* ordered In$_{0.875}$Ga$_{0.125}$P (F-43m): r2SCAN, static, by perturbation theory largest zero-frequency second-harmonic coefficient d for co-polarized fields 78.60 pm/V, powder-averaged static SHG coefficient 57.53 pm/V
* tin sesquisulfide (P-3m1): rev-vdW-DF2 mass density 4.73 g/cm3, energy above the convex hull of competing phases 51 meV atom⁻¹, density of states at the Fermi level 0.26 per eV per atom [experimental value: Sn2S3 (ottemannite, Pnma): density = 4.806 g/cm³ (calculated from X-ray cell)]
* CaFeO$_2$ (P-42$_1$m), gap: own, wavelength: 589, thickness: 500: r2SCAN+U with independent particles and r2SCAN+U's gap variation of the optical absorption onset with polarisation 0.87 eV, linear absorption coefficient at a wavelength of 589 nm 0.00 per μm, theoretical maximum solar cell efficiency for a film 500 nm thick 13.2 %, high-frequency dielectric constant ε$_∞$ in the independent-particle approximation 4.58
* 2H-tungsten ditelluride (P6$_3$/mmc): G0W0 with spin-orbit coupling computed band gap E$_g$ 1.04 eV [experimental value: WTe2 (1T' monolayer, Pmn21): band gap = 0.06 eV (monolayer, film, doped, ARPES)]
* BaZn2O3 (Cmc21), temperature: 300: Boltzmann equation in the hybrid HSE06 average lattice thermal conductivity at 300 K from the Boltzmann transport equation (HSE06) 3.35 W/(m·K), HSE06 Boltzmann-transport lattice thermal conductivity κ$_l$ along the poorest-conducting direction at 300 K 2.73 W/(m·K), ratio of κ$_L$ along the most conductive direction to that along the least conductive at 300 K (Boltzmann transport, HSE06) 1.42, mode-averaged relative phonon linewidth ⟨Γ/ω⟩ (HSE06 + BTE, 300 K) 2.56 %, relative coherence contribution to the lattice thermal conductivity at 300 K (BTE, HSE06) 6.74 %
* BiRhTe (P213): r2SCAN's bands fitted to HSE06's (with spin-orbit coupling) SOC-included HSE06 gap of the input bands 0.27 eV
* (011) Ba$_4$Cu$_3$Mn$_2$O$_4$S$_4$ surface (Ibam): DFT-r2SCAN surface energy 0.64 J/m^2
* sodium niobate (R-3c): B3LYP ε$_{inf}$ 5.08, lowest optical phonon frequency ω$_{opt}$(Γ) -211 cm⁻¹, highest Γ-point phonon frequency including LO–TO splitting 918 cm⁻¹
* SrSiTeO$_6$ (P312): DFT-r2SCAN r2SCAN-BTE κ$_l$ ∥ a at 300 K 12.91 W/(m·K), lattice thermal conductivity along the b axis at 300 K (BTE, r2SCAN) 12.91 W/(m·K), κ$_L$,c(300 K) from DFT (r2SCAN) + phonon BTE 6.30 W/(m·K), thermal-conductivity-weighted median phonon mean free path at 300 K from r2SCAN BTE calculations 35.0 nm, κ$_L$ (avg., isotopically pure, 300 K, r2SCAN-BTE) 10.85 W/(m·K), four-phonon contribution to the total scattering rate of heat-carrying phonons at 300 K (BTE, r2SCAN) 5.0 %
* Zr$_8$C$_3$N$_4$ (C2/m): linear response in r2SCAN total EPC strength 0.287
* Hf$_2$TiO$_6$ (P2$_1$/c): r2SCAN0 computed direct band gap 5.82 eV, mass density 8.44 g/cm3, energy above the convex hull of competing phases 27 meV atom⁻¹
* BaZn$_2$Sb$_2$ (Pnma): DFT-r2SCAN computed direct band gap 0.09 eV
* GdMoO$_4$Cl (C2/m): Boltzmann equation in the hybrid HSE06 mode-averaged phonon linewidth normalized by frequency at 300 K with the HSE06 hybrid functional 4.0 %
* ordered Ga$_{0.2}$Al$_{0.8}$Sb (Imm2): Boltzmann equation in r2SCAN off-diagonal share of the lattice thermal conductivity at 300 K from r2SCAN Boltzmann transport 0.44 %, r2SCAN Boltzmann-transport lattice thermal conductivity anisotropy (highest/lowest direction) at 300 K 1.31, lowest principal lattice thermal conductivity at 300 K from the phonon Boltzmann equation with r2SCAN force constants 33.20 W/(m·K), r2SCAN BTE mode-averaged phonon linewidth normalized by frequency at 300 K 0.30 %, average lattice thermal conductivity at 300 K from the Boltzmann transport equation with r2SCAN 38.02 W/(m·K)
* Cu$_2$CdSnTe$_2$Se$_2$ (Fmm2): DFT-HSE06 net magnetic moment μ 0.00 μ_B/atom
* B$_8$O (Cm): DFT-r2SCAN elastic shear modulus 200 GPa, Young's modulus of elasticity 458 GPa